Formula	Symmetry	Case	Method	Cell volume per atom [A^3/atom]	experimental value
AlGa7P8	No. 156	-1% biaxial strain in the (0001) plane	GGA-PBEsol	20	-
Sc2CdTe4	No. 82	-3% uniaxial strain along [001]	PET-OMat-S (machine-learned potential)	38	-
wurtzite-derived ZnSiN2	-	-	GGA-PBEsol	10	-
fcc Ni	-	-	GGA-PBEsol	10	volume 10.94 Å³/atom (diffraction)
M'-type TaLuO4	-	-	SevenNet-l3i5 (machine-learned potential)	13	volume 11.92 Å³/atom (diffraction)
BiIn7	No. 187	-	GGA-PBE	29	-
SnSi7C8	No. 160	+2% uniaxial strain along [11-20]	PET-OMAD-S (machine-learned potential)	11	-
Cu2SeP	No. 166	-	GGA-PBEsol	15	-
NbZrN2	No. 123	+1.5% uniaxial strain along [100]	GGA-PBE	12	-
CoNiCu2	Pmm2	+0.5% uniaxial strain along [001]	PET-OMat-S (machine-learned potential)	11	-
SrCaHfSnO6	I-4	-	MACE-MPA-0 (machine-learned potential)	13	-
MoWTa2P4	No. 25	-	GGA-PBEsol	15	-